TASK run on Zr₂S₃Se (No. 6) finished: direction-averaged hole mass mh (harmonic mean) = 0.854 m_0
SCAN+rVV10 run on YSc3C2S2 (P3m1) finished: density of states within about 0.2 eV of the Fermi energy = 0.029 states/eV per atom
r2SCAN run on silver aluminum sulfide (No. 33), at 4 gigapascals finished: static relative permittivity = 7
rVV10 run on 1T-NbTe2 (P-3m1), -0.5% uniaxial strain along [1-100] finished: calculated energy gap = 0.0 eV [observed: unstrained NbTe2 (C2/m): band gap 0 eV (a metal, no gap)]
HSE06 run on Ru₃Ag₂Co₃ (No. 156) (remark: not the ground state; doubtful) finished: formation enthalpy = 0.2 eV/atom
optB88-vdW run on CN (No. 58), +1% strain along the [010] axis, no transverse cell relaxation finished: lowest optical phonon frequency at Γ (imaginary shown as negative) = 291.3 cm⁻¹
HSE06+D3(BJ) run on HfSeS (No. 156) finished: calculated energy gap = 1.4 eV
optB88-vdW run on NiRh₂YB (No. 123) finished: average volume per atom = 14 Å3/atom
r2SCAN+D3(BJ) run on MoWSe₄ (No. 8), at 4 gigapascals (remark: without LO-TO splitting) finished: highest-frequency Γ mode without LO–TO splitting = 349 cm⁻¹
r2SCAN-L run on rock-salt scandium monoselenide (No. 225), +1.5% (110) biaxial strain finished: average volume per atom = 21 Å3/atom [observed: unstrained ScSe (Fm-3m): volume 20.09 Å³/atom (diffraction)]
MACE-MPA-0 (machine-learned potential) run on HfY₂C₃ (No. 139) finished: incompressibility = 136 GPa
WC run on YMg₂Si₂ (No. 123) (remark: without LO-TO splitting) finished: highest-frequency Γ mode without LO–TO splitting = 482 cm⁻¹
PET-OMAD-S+D3(BJ) (machine-learned potential) run on AuLuSrSTe₂ (No. 63) finished: incompressibility = 55 GPa
r2SCAN run on CuSi (No. 71), at 7.5 gigapascals finished: lowest optical phonon frequency at Γ (imaginary shown as negative) = 102.6 cm⁻¹
HSE06 run on GaGeO3 (P-31m), -2.4% uniaxial strain along [11-20] finished: calculated energy gap = 4.1 eV
HSE06 run on Mg₂SrSb₂ (No. 139), at the lattice parameters of SrMg₂Bi₂ finished: onset energy of strong light absorption (abs. coeff. 10/μm) = 2.138 eV, R(589 nm) = 38.82 %, index of refraction n for 589 nm light = 4.264, Im(ñ) at 589 nm = 0.409, index of refraction n for 193 nm light = 0.968, Im(ñ) at 193 nm = 2.135
r2SCAN run on AlPS₂Se₂ (No. 5) finished: formation enthalpy = -0.6 eV/atom
vdW-DF-cx run on body-centered cubic molybdenum, (110) biaxial strain, ε∥ = +1.6%, ε⊥ = 0 finished: density of states within about 0.2 eV of the Fermi energy = 0.645 states/eV per atom, average electron speed at the Fermi level = 7.642 10⁵ m/s, direction-averaged Drude plasma frequency = 8.486 eV, orientationally averaged ρλ figure of merit = 6.126 10⁻¹⁶ Ω m², strain-induced change in total energy = 14.61 meV per atom, avg. in-plane stress (+ = tension) = 9.430 GPa [observed: Mo (Im-3m): product of resistivity and mean free path 6.2 10⁻¹⁶ Ω m² (film, 295 K, by Fuchs' model, Fuchs-Sondheimer fit of resistivity against thickness); unstrained Mo (Im-3m): plasma energy 7.5 eV]
RS-DDH run on Be₂SSe (No. 122), +0.8% uniaxial deformation along [100] finished: calculated energy gap = 3.9 eV
PBEsol run on Ga2AlP3 (I-4m2), at 6 GPa finished: lowest optical phonon frequency at Γ (imaginary shown as negative) = 86.88 cm⁻¹, directionally averaged lattice thermal conductivity κL at 300 K = 47.55 W/m-K, κ_lat ⊥ c at 300 K = 51.27 W/m-K, κl,avg (300 K, no isotope scattering) = 48.85 W/m-K
HSE06 run on stannite-type ZnCu₂SiTe₄, at 3 gigapascals finished: a-axis length = 5.900 Å, unit-cell edge length c = 11.77 Å, mass density = 5.926 g/cm³, average nearest-neighbour interatomic distance = 2.533 Å, distance from silicon to the closest atom in its first coordination shell = 2.513 Å, maximum first-shell Si–neighbour separation r_max = 2.513 Å [observed: ZnCu2SiTe4 (stannite, I-42m) at ambient pressure: a = 5.972, c = 11.797 Å (300 K), density 5.77 g/cm³ (300 K, X-ray)]
PBEsol run on Ga₂In₃AsP₄ (No. 160) finished: lowest optical phonon frequency at Γ (imaginary shown as negative) = 36.90 cm⁻¹, directionally averaged lattice thermal conductivity κL at 300 K = 18.97 W/m-K, κ_lat ⊥ c at 300 K = 21.05 W/m-K, κl,avg (300 K, no isotope scattering) = 19.19 W/m-K
AM05 run on K2ZnGeCl6 (R3) finished: calculated lowest direct band-gap energy E_dir = 3.863 eV
PET-OMAD-S (machine-learned potential) run on TiNbC2 (P-6m2) (remark: without LO-TO splitting) finished: highest-frequency Γ mode without LO–TO splitting = 618 cm⁻¹